DFT (PBEsol) predicts that xenotime-type LuO4P (remark: without LO-TO splitting) has a top optical phonon of 1041 cm⁻¹. As measured, it has a highest zone-centre phonon of 1069 cm⁻¹ (single crystal, polarized micro-Raman at room temperature).

DFT (PBE) predicts that IrAl (space group Pm-3m) (on the lattice of NiAl) (remark: without LO-TO splitting) has a top optical phonon of 365 cm⁻¹.

DFT-LDA gives L10-ordered FePt (-0.5% biaxial strain in the (001) plane) (remark: without LO-TO splitting) a top optical phonon of 241 cm⁻¹.

PET-MAD-S 1.6 (machine-learned potential) gives Ag2AlCu (space group Pmm2) (remark: without LO-TO splitting) a top optical phonon of 265 cm⁻¹.

MACE-MPA-0 (machine-learned potential) predicts that NbO6RuSr2 (space group P4/mmm) (remark: without LO-TO splitting) has a top optical phonon of 586 cm⁻¹.

DFT (PBE) predicts that IrO2 (space group P4_2/mnm) (remark: without LO-TO splitting) has a top optical phonon of 711 cm⁻¹. In experiments on it, the highest zone-centre phonon is 752 cm⁻¹ (rutile, Raman scattering).

MACE-MPA-0 (machine-learned potential) gives GeHfO4 (space group P2_1/c) (remark: without LO-TO splitting) a top optical phonon of 759 cm⁻¹.

MACE-MPA-0 (machine-learned potential) predicts that N3Ta5V (space group Cm) (remark: without LO-TO splitting) has a top optical phonon of 557 cm⁻¹.

DFT (PBEsol) predicts that SrCdZnAs2 (space group P3m1) (+3% biaxial strain in the (0001) plane, other dimensions held) (remark: without LO-TO splitting) has a top optical phonon of 170 cm⁻¹.

PET-OMat-S (machine-learned potential) gives zinc-blende AlAs (space group F-43m) (remark: without LO-TO splitting) a top optical phonon of 347 cm⁻¹. Experiment gives it a highest zone-centre phonon of 363 cm⁻¹ (zinc blende, Raman).

PET-MAD-S 1.6+D3(BJ) (machine-learned potential) predicts that AlN8ScY6 (space group C2/m) (remark: without LO-TO splitting) has a top optical phonon of 615 cm⁻¹.

GFN1-xTB (tight binding) gives a two-dimensional crystal of S2W (+1% biaxial strain in its plane) (remark: without LO-TO splitting) a top optical phonon of 443 cm⁻¹.

DFT (PBE) gives GaLaLi2 (space group Fm-3m) (remark: without LO-TO splitting) a top optical phonon of 318 cm⁻¹.

PET-MAD-S 1.6 (machine-learned potential) predicts that 4H-Ge (+1.5% biaxial strain in the (10-10) plane) (remark: without LO-TO splitting) has a top optical phonon of 281 cm⁻¹. Experimentally, unstrained Ge (diamond, Fd-3m) has a highest zone-centre phonon of 300.7 cm⁻¹ (single crystal, 298 K, Raman scattering).

SevenNet-l3i5 (machine-learned potential) predicts that FeNi2 (space group I4/mmm) (remark: without LO-TO splitting) has a top optical phonon of 301 cm⁻¹.

MACE-MPA-0 (machine-learned potential) predicts that Mn2NaO6Sc (space group I-42m) (remark: not the ground state; without LO-TO splitting) has a top optical phonon of 621 cm⁻¹.

DFT (PBE) gives Cd2SeTe (space group P3m1) (+2.25% biaxial strain in the (0001) plane) (remark: without LO-TO splitting) a top optical phonon of 161 cm⁻¹.

DFT (PBEsol) predicts that As4B2Ba3 (space group P2_12_12_1) (remark: without LO-TO splitting) has a top optical phonon of 1017 cm⁻¹.

r2SCAN meta-GGA predicts that B1 InN (remark: without LO-TO splitting) has a top optical phonon of 284 cm⁻¹. Experimentally, InN (F-43m) has a highest zone-centre phonon of 457 cm⁻¹ (film, Raman scattering).

PET-OMat-S+D3(BJ) (machine-learned potential) gives K4PbCSe (space group R3m) (remark: without LO-TO splitting) a top optical phonon of 619 cm⁻¹.

SevenNet-0 (machine-learned potential) gives AuLi4Pb4Pd3 (space group C222) (remark: without LO-TO splitting) a top optical phonon of 199 cm⁻¹.

SevenNet-0 (machine-learned potential) predicts that CaZrO3 (space group P4mm) (remark: without LO-TO splitting) has a top optical phonon of 590 cm⁻¹.

PET-MAD-S 1.6 (machine-learned potential) predicts that Al5GaN6 (space group Amm2) (remark: without LO-TO splitting) has a top optical phonon of 834 cm⁻¹.

PET-OMat-S (machine-learned potential) gives FeNi2O6Te (space group R3) (remark: not the ground state; without LO-TO splitting) a top optical phonon of 636 cm⁻¹.

EAM (force field) gives AgCo (space group Pm-3m) (remark: without LO-TO splitting) a top optical phonon of 211 cm⁻¹.

GFN1-xTB (tight binding) gives AlAs3Ga2 (space group Imm2) (+1% biaxial strain in the (001) plane) (remark: without LO-TO splitting) a top optical phonon of 318 cm⁻¹.

CHGNet 0.3.0 (machine-learned potential) gives L12 TaIr3 (space group Pm-3m) (+2.25% biaxial strain in the (001) plane, other dimensions held) (remark: without LO-TO splitting) a top optical phonon of 90 cm⁻¹.

PET-OMat-S (machine-learned potential) gives GeNi4Si3 (space group Pm) (remark: without LO-TO splitting) a top optical phonon of 393 cm⁻¹.

PET-OMat-S (machine-learned potential) predicts that AlCo4LiSe8 (space group F-43m) (remark: without LO-TO splitting) has a top optical phonon of 326 cm⁻¹.

DFT (PBEsol) gives cubic BaZrO3 (space group Pm-3m) (-2.4% uniaxial strain along [111]) (remark: without LO-TO splitting) a top optical phonon of 519 cm⁻¹. Experiment gives unstrained BaZrO3 (cubic perovskite, Pm-3m) a highest zone-centre phonon of 516 cm⁻¹ (single crystal, infrared reflectivity with Kramers-Kronig analysis).

DFT (PBEsol) gives LiMg7 (space group P-6m2) (+1% biaxial strain in the (0001) plane) (remark: without LO-TO splitting) a top optical phonon of 286 cm⁻¹.

CHGNet 0.3.0 (machine-learned potential) predicts that Ge3Si5 (space group Amm2) (remark: without LO-TO splitting) has a top optical phonon of 341 cm⁻¹.